DFT results

Calculations on La₄Te₃S [R3̄m, no. 166] with r2SCAN yield a magnetization M of 0.0 μ_B/atom. Calculations on Sc₅Ru₆Sn [P3̄m1, no. 164] with r2SCAN yield a specific surface energy of the easiest face in its most favourable termination of 1.11 J/m² and a work function Φ for the most stable facet and termination of 3.62 eV. With HSE06, we obtain for MnSn(BO₃)₂ [R3̄, no. 148] a magnetization M of 0.0 μ_B/atom. When it is measured, the saturation moment per atom is 0.502 μB (powder, in a saturating field, 1.8 K, saturation magnetization in fields up to 14 T). Calculations on CsPt [P6₃/mmc, no. 194] with r2SCAN, harmonic yield a minimum optical phonon frequency at q = 0 (r2SCAN, imaginary given as negative) of 14 cm-1, an ω_max(Γ) (r2SCAN, no LO-TO splitting) of 245 cm-1, a lowest phonon frequency at cell-doubling wave vectors from r2SCAN (negative values denote imaginary modes) of 10 cm-1, a r2SCAN most negative phonon frequency (0 if no imaginary modes) of 0 cm-1, an ω_max (r2SCAN) of 245 cm-1 and a centre of gravity of the r²SCAN vibrational density of states of 69 cm-1. With r2SCAN, we obtain for celsian (BaAl₂Si₂O₈) a magnetization M of 0.0 μ_B/atom. Calculations on TlVO₃ [Pbcm, no. 57] with an optimally tuned hybrid (PBE-based, with a spin-orbit correction) yield a min. direct gap minus E_g (optimally tuned hybrid DFT) of 0.06 eV. Calculations on Bi₂(SeO₃)₂(SeO₄) [C2/c, no. 15] with HSE06 yield a calculated E_g^dir of 5.10 eV and a calculated band gap with SOC of 4.53 eV. Calculations on La₂Ta₂(TeO₄)(PO₄)₄(SO₄) [P1, no. 1] with HSEsol yield a magnetization M of 0.0 μ_B/atom. With r2SCAN, we obtain for ScCu₅Ga₇ [Imm2, no. 44] a formation energy per atom of -0.2 eV/atom. With DD-RSH-CAM with spin-orbit coupling, we obtain for clinopyroxene MgGeO₃ [C2/c, no. 15] a calculated bandgap difference (lowest direct − fundamental, DD-RSH-CAM) of 0.13 eV. Calculations on the (112̄2) SrZrTeO₆ surface [P312, no. 149] with r2SCAN yield a surface energy per unit area of 1.0 J/m². Calculations on Li₂V₁₂O₂₉ [C2/m, no. 12] with r2SCAN+U (remark: the magnetic order is undecided) yield a largest atomic magnetic moment of 0.59 μB, a magnetic polarization J of 0.09 T, an absolute value of the spin polarization at E_F of 97 % and a lowest energy among non-FM spin configurations, referenced to FM of 6 meV per magnetic atom. Calculations on A15 Nb3Al [Pm-3n] with RPBE (remark: −0.71 eV on another face) yield a DFT (RPBE) adsorption energy for H* of -0.952 eV. With r2SCAN, we obtain for Mn5Ga2Si [Cmcm] (remark: the magnetic order is undecided) a largest atomic magnetic moment of 3.64 μB, a magnetic polarization J of 0.00 T, an absolute value of the spin polarization at E_F of 0.00 % and a lowest energy among non-FM spin configurations, referenced to FM of -3 meV per magnetic atom. Calculations on CsSCN [Pnma, no. 62] with r2SCAN yield a magnetization M of 0.0 μ_B/atom. Calculations on NaSbI₄ [P2/c, no. 13] with r2SCAN+rVV10 yield a bulk modulus K of 12 GPa. Calculations on the (011) surface of Y2Ag2Zn [Immm] with r2SCAN+rVV10 yield a vacuum work function of 3.1 eV. Calculations on TaMnAl [Imma, no. 74] with r2SCAN yield a largest atomic magnetic moment of 2.92 μB, a magnetic polarization J of 0.00 T, an absolute value of the spin polarization at E_F of 0.00 % and a lowest energy among non-FM spin configurations, referenced to FM of -139 meV per magnetic atom. Calculations on the (102) ThScGe₄ surface [Amm2, no. 38] with RPBE (remark: on the second side of (102), next to Ge, Sc and Th) yield a RPBE energy of N₂ fragments coadsorbed on neighboring sites of -0.92 eV. Calculations on the (112̄1) HoPdSn surface [P6̄2m, no. 189] with r2SCAN yield a surface energy per unit area of 1.1 J/m². With r2SCAN+rVV10, we obtain for Sc3GaN [Pm-3m] a magnetization M of 0.0 μ_B/atom. With r2SCAN+rVV10, we obtain for Zr₁₀Sn₇ [P3̄1m, no. 162] a density ρ of 7.58 g cm⁻³, a decomposition energy ΔE_d (compound minus competing phases) of 6 meV/atom, a cohesive energy per atom of 5.62 eV/atom and a DOS at E_F of 0.55 per eV per atom. With r2SCAN, we obtain for Mo6GeSi [Pm-3] a formation energy per atom of -0.2 eV/atom. Calculations on RbTi₃NbO₉ [Pmn2₁, no. 31] with HSE06 yield a calculated E_g^dir of 4.37 eV and a calculated band gap with SOC of 4.09 eV.